crystal & space group & system & method & remark & average volume per atom [Å³ per atom] & measured \\
\hline
ZrHfS2Te2 & Cm, #8 & - & rVV10 & - & 28 & - \\
Ac4SeS3Br4 & I-42m, #121 & - & PET-OMat-S (machine-learned potential) & - & 33 & - \\
GeSi4 & C2/m, #12 & - & DFT-PBEsol & - & 21 & - \\
manganese monotelluride & P4_2/mnm, #136 & - & DFT-PBEsol & not the ground state & 32 & MnTe (P63/mmc): volume = 26.62 Å³/atom (diffraction) \\
tetragonal silicon(IV) sulfide & - & - & DFT-PBEsol & - & 22 & volume = 21.34 Å³/atom (diffraction) \\
InCd2CuSe4 & Cm, #8 & - & DFT-r2SCAN & - & 27 & - \\
epsilon-tantalum(III) nitride & P-62m, #189 & at p = 6 GPa & DFT-HSE06 & - & 11 & TaN (P-62m) at ambient pressure: volume = 11.34 Å³/atom (diffraction) \\
ZrMgN2 & R-3m, #166 & at p = 5 GPa & DFT-r2SCAN & - & 11 & - \\
NbNi5 & Cmmm & - & mBEEF & - & 11 & - \\
Ga2Al3P3As2 & R3m & -1% biaxial strain in the (0001) plane & DFT-r2SCAN & - & 21 & - \\
zinc blende SiGe & - & - & AM05 & - & 22 & - \\
zinc gallium oxide & Imma, #74 & - & r²SCAN+D4 & - & 10 & - \\
TiMoSiGe3 & C2, #5 & -1.5% biaxial strain parallel to (010) & DFT-r2SCAN & - & 15 & - \\
Sn3CdSSe3 & R3m & - & DFT (LDA) & - & 24 & - \\
Ga3NiLa2 & Pmm2, #25 & - & PET-OMat-S (machine-learned potential) & - & 23 & - \\
Sn2Pb3MgTe6 & C2/m, #12 & at p = 4 GPa & DFT-PBEsol & - & 29 & - \\
Mg2Zn2S3Se & Pm & +0.8% uniaxial strain along [010] & PET-MAD-S 1.6 (machine-learned potential) & - & 22 & - \\
Be2Cd3SeTe4 & I-4m2, #119 & - & CAM-B3LYP & - & 29 & - \\
NiAs-type niobium(II) sulfide & P6_3/mmc, #194 & -2% uniaxial deformation along [1-100] & HISS & - & 15 & unstrained NbS (P63/mmc): volume = 15.42 Å³/atom (diffraction) \\
SnSr2F8 & C2/m, #12 & - & DFT-r2SCAN & - & 16 & - \\
Li2CdSnTe2Se2 & Fmm2 & - & DFT (LDA) & - & 28 & - \\
LiO2Cl & Cmcm, #63 & - & BEEF-vdW & - & 16 & LiO2Cl (P42/ncm): volume = 14.35 Å³/atom (293 K, diffraction) \\
Al2AgCuS2Se2 & P1, #1 & - & DFT-r2SCAN & - & 21 & - \\
HgSnCs2Cl6 & R-3, #148 & - & PET-OMAD-S (machine-learned potential) & - & 31 & - \\